compound; space group; case; functional; remark; result; experimental value
intermetallic CoNi2Cu4; I4/mmm; -; DFT (r2SCAN); -; "shear modulus 73 GPa; Young's modulus 193 GPa"; -
TeO3 (tellurium(VI) oxide); Cmcm; -; hybrid DFT (HSE06); -; "theoretical least direct gap 2.65 eV; theoretical band gap with spin-orbit coupling 2.65 eV; density 5.49 g/cm³; energy above competing phases 13 meV/atom"; "TeO3 (VF3-type rhombohedral (phase I, beta-TeO3), R-3c): band gap = 3.25 eV (powder); TeO3 (α): density = 5.07 g/cm³"
ZnAl2P4H4; I-4; -; a search for surface states (r²SCAN); a learned potential puts a cut that couldn't be used 0.06 J/m² lower; "theoretical part of the gap that surface states fill 0.47 eV; theoretical reach of filled surface states into the gap 0.47 eV; theoretical reach of empty surface states into the gap 0.00 eV"; -
lanthanum zirconium nitride LaZr2N3; P63/mmc; -; DFT (r2SCAN); -; magnetic moment 0.00 μB/atom; -
Pt8Zn; R-3; -; DFT (r2SCAN); -; theoretical band gap 0.00 eV; -
HfNF; P4/mmm; face: (0 0 1); r²SCAN+rVV10; -; "mean surface energy of the equilibrium shape 1.43 J/m²; share of the equilibrium shape on its main form of face 41 %; flatness of the equilibrium shape 1.22; elongation of the equilibrium shape 1; sphericity of the equilibrium shape 0.91; formation energy of a 5 nm particle -2.602 eV per atom"; -
NaSrAlH2F4; P321; -; hybrid DFT (HSE06); -; "theoretical least direct gap 4.92 eV; theoretical band gap with spin-orbit coupling 4.86 eV"; -
osmium iron antimonide Os2FeSb; Fm-3m; -; DFT (r2SCAN); -; "density 15.36 g/cm³; energy above competing phases 413 meV/atom; cohesive energy 5.47 eV/atom; states at Fermi level 0.59 per eV per atom"; -
AsSe2; C2; -; r²SCAN+rVV10; -; bulk modulus 19 GPa; -
terbium molybdenum silicide TbMoSi; Pmmn; -; DFT (r2SCAN); -; formation energy -0.58 eV/atom; -
ZrTaC2; I41/amd; (001) surface; DFT (r2SCAN); -; work function 3.39 eV; -
magnesium platinum boride MgPt3B2; P6222; (10-12) slab; DFT (r2SCAN); -; surface energy 1.43 J/m2; -
magnesium mercury technetium telluride Mg8Hg3TcTe12; P1; -; r²SCANh; -; "density 4.93 g/cm³; energy above competing phases 78 meV/atom"; -
silver tantalum telluride Ag3TaTe4; P-43m; -; hybrid DFT (HSE06); -; theoretical least direct gap 2.32 eV; -
lutetium scandium antimonide LuScSb2; I41/amd; -; r²SCAN+rVV10; -; volume 26.5 Å³/atom; -
sodium lanthanum niobium oxide Na2LaNbO5; P4/nmm; -; DFT (r2SCAN); -; volume 15.1 Å³/atom; -